First-principles data

compound & symmetry & case & functional & remark & mean atomic volume [Å3/atom] & observed \\
\hline
HfTe2 & P-3m1 & - & r2SCAN+rVV10 & - & 30.9 & - \\
GaScN2 & P3m1 & - & PBEsol & - & 12.8 & - \\
NbVN2 & P3m1 & - & MACE-MPA-0 (machine-learned potential) & doubtful: it relaxed to a cell whose proportions differ from the given one's by over 8% & 11.9 & - \\
ZrGe2SiO8 & Cmmm & +1.6% (001) biaxial strain & PBE & - & 10.4 & - \\
GeSc2Se2Te2 & I-4m2 & +1.6% (001) biaxial strain & PBEsol & - & 26.2 & - \\
TiSiO4 & Cmmm & - & PBEsol & - & 9.2 & - \\
NbMg14Ca & P-6m2 & +1.6% (0001) biaxial strain & PET-OMat-S (machine-learned potential) & - & 23.7 & - \\
4H-SiC & - & +4.5% (0001) biaxial strain & GFN1-xTB (tight binding) & - & 12.2 & unstrained SiC (R3m): volume = 10.33 Å³/atom (diffraction) \\
BiSeBr & Pnma & - & LDA & - & 27.8 & - \\
chlorargyrite (AgCl) & - & -3% (111) biaxial strain & PBE & - & 21.6 & unstrained AgCl (Fm-3m): volume = 21.33 Å³/atom (diffraction) \\
WMgSr2O6 & P4/mbm & - & PBE & doubtful & 13.2 & - \\
CSi3 & P3m1 & 1.5 GPa & GFN1-xTB (tight binding) & - & 16.7 & - \\